{"formula": "Al2 As1 Ga1 P2", "sg": "P3m1", "case": "(11-20) facet, slab thickness = 5.9 Å", "xc": "HSE06@PBE", "conduction band minimum below the vacuum level [eV]": 4.9}
{"formula": "AlB2-type CaGa2", "sg": "P6/mmm", "case": "(11-20) surface, 4.3 Å film", "xc": "r2SCAN meta-GGA", "remark": "doubtful: it includes the strain energy of another functional's geometry", "specific surface energy [J m-2]": 1.0}
{"formula": "Ag1 Al1", "sg": "P-6m2", "case": "(11-20) facet, slab thickness = 7.3 Å", "xc": "DFT (PBE)", "remark": "doubtful", "average DOS within approximately ±0.2 eV of the Fermi level [states/eV per atom]": 0.295}
{"formula": "O5 Ta1 V1", "sg": "P2_1/m", "case": "N substituting for O (site 2 of 5), dopant: N, 10%", "xc": "r2SCAN meta-GGA", "remark": "doubtful", "maximum local spin moment [Bohr magnetons]": 0.507}
{"formula": "Cd1 Hg2 Te3", "sg": "C2", "xc": "PBE0@PBE", "remark": "doubtful: the k-points may have missed a band edge, or a crossing of bands", "calculated bandgap [eV]": 1.4}
{"formula": "Al2 Cu1", "sg": "C2/m", "experiment": "Al2 Cu1 (I4/mcm): volume 14.96 Å³/atom (diffraction)", "xc": "DFT-LDA", "atomic volume [Å³/atom]": 14}
{"formula": "Bi3 Sb1 Te6", "sg": "Pm", "case": "nanosheet, number of layers: 1", "xc": "PBE+D3(BJ)", "ΔE_f [eV/atom]": -0.1}
{"formula": "cubic SrF2", "sg": "Fm-3m", "case": "In substituting for Sr, 1 in 8", "xc": "DFT-LDA", "cell spin magnetic moment [Bohr magnetons]": 0.967, "maximum local spin moment [Bohr magnetons]": 0.452}